Task: estimate the LDA result for TiHf3O8 [C2/m].
Answer: calculated energy band gap 2.42 eV

Q: What does HSE06@PBE give for AgKBr2 [P-3m1] (-1.5% biaxial strain in the (0001) plane)?
A: The calculated energy band gap is 3.58 eV.

Q: What does PW91 give for AlGa2As3 [P3m1] (P3m1 order with 17% unlike pairs)?
A: The calculated energy band gap is 0.51 eV.

Task: estimate the HSEsol result for Zr11VO24 [Pmm2] (+1% biaxial strain in the (001) plane).
Answer: calculated energy band gap 2.87 eV

Q: What does LDA give for MgCu3O4 [P-43m]?
A: The calculated energy band gap is 0.00 eV.

In the lab, unstrained ZnS (8H, P63mc) shows a band gap of 3.83 eV.
Task: estimate the HSE06@PBE result for 8H-zinc(II) sulfide (+1% biaxial strain in the (0001) plane).
Answer: calculated energy band gap 3.30 eV

In experiments on Na3Sb (P63/mmc), the band gap is 1.1 eV (α).
Task: estimate the LDA result for hexagonal Na3Sb [P63/mmc].
Answer: calculated energy band gap 0.38 eV

Q: What does HSE06 give for beta-tetrabromosilane (-1.5% uniaxial strain along [001])?
A: The calculated energy band gap is 5.30 eV.

Task: estimate the vdW-DF-C09 result for vanadium(IV) sulfide [P-3m1].
Answer: calculated energy band gap 0.00 eV

Q: What does PBE+D3 give for GaInNAs [P3m1] (+2.4% biaxial strain in the (0001) plane, other dimensions held)?
A: The calculated energy band gap is 0.00 eV.

Q: What does HSE06@PBE give for potassium dichloroargentate(I) [P-3m1] (on the lattice of RbAgCl2)?
A: The calculated energy band gap is 4.04 eV.

Task: estimate the HSE06 result for Al5InN6 [R3].
Answer: calculated energy band gap 4.23 eV

Task: estimate the r2SCAN result for SnScSe2I [I-4m2] (+3% uniaxial strain along [001]).
Answer: calculated energy band gap 0.90 eV

Task: estimate the HSE06@PBE result for Ga2AlPAs2 [Pm] (+1% biaxial strain in the (001) plane).
Answer: calculated energy band gap 1.78 eV

Experimentally, unstrained SiO2 (phase not stated) has a band gap of 9.0 eV (indirect).
Task: estimate the PBE0@PBE result for beta-quartz silicon dioxide (+0.5% biaxial strain in the (0001) plane).
Answer: calculated energy band gap 8.20 eV

Q: What does optB88-vdW give for Bi2V3Sc3 [Amm2] (at 0.5 GPa) (remark: doubtful)?
A: The calculated energy band gap is 0.00 eV.

In the lab, Bi2YO4Cl (P4/mmm) shows a band gap of 2.5 eV (powder, diffuse reflectance).
Task: estimate the PBEsol result for Bi2YO4Cl [P4/mmm].
Answer: calculated energy band gap 1.06 eV

Q: What does HSE06@PBE give for HfZrPb2O6 [P4mm]?
A: The calculated energy band gap is 3.25 eV.

Q: What does r2SCAN+SOC give for W7Ta [Cmmm]?
A: The calculated energy band gap is 0.00 eV.

Task: estimate the LAK result for HfAl2SrO6 [Imm2] (+3% biaxial strain in the (100) plane).
Answer: calculated energy band gap 4.80 eV

Q: What does HSE06 give for an atomically thin sheet of gold(II) fluoride?
A: The calculated energy band gap is 0.00 eV.

Task: estimate the PBE result for La2MgO4 [I4/mmm] (+1.6% biaxial strain in the (001) plane).
Answer: calculated energy band gap 2.64 eV

Q: What does PBEsol give for SnGeSi2O8 [P1] (-0.8% uniaxial strain along [001])?
A: The calculated energy band gap is 2.97 eV.

Q: What does PBEsol give for In2Cu3ScO6 [C2/m] (+0.5% uniaxial strain along [010])?
A: The calculated energy band gap is 0.90 eV.

Q: What does PBE0@PBE give for cubic potassium cadmium trifluoride [Pm-3m] (at 12 GPa)?
A: The calculated energy band gap is 5.86 eV.

When unstrained PbSe0.5Te0.5 (alloy, Fm-3m) is measured, the band gap is 0.3 eV (300 K, optical gap).
Task: estimate the PBEsol result for Pb2SeTe [R3m] (on the lattice of Hg2SeTe).
Answer: calculated energy band gap 0.43 eV

Task: estimate the mBJ result for YAH (yttrium monoaluminate).
Answer: calculated energy band gap 5.73 eV

Task: estimate the HSE06@PBE result for Zr2SrBaO6 [P4/mmm] (+1.5% biaxial strain in the (001) plane, other dimensions held).
Answer: calculated energy band gap 5.02 eV

Q: What does PBE give for MoAlGeN [P-6m2] (at 1.5 GPa)?
A: The calculated energy band gap is 0.00 eV.

In the lab, CdF2 (Fm-3m) shows a band gap of 8.0 eV (cubic fluorite).
Task: estimate the HSE06+SOC result for fluorite cadmium(II) fluoride.
Answer: calculated energy band gap 4.99 eV

Measurements on unstrained Sb (amorphous) find a band gap of 0.1 eV.
Q: What does SCAN give for rhombohedral Sb [R-3m] (-1.5% biaxial strain in the (0001) plane)?
A: The calculated energy band gap is 0.00 eV.

Q: What does PBE give for Ga2InAs3 [Imm2] (+1.5% uniaxial strain along [001])?
A: The calculated energy band gap is 0.00 eV.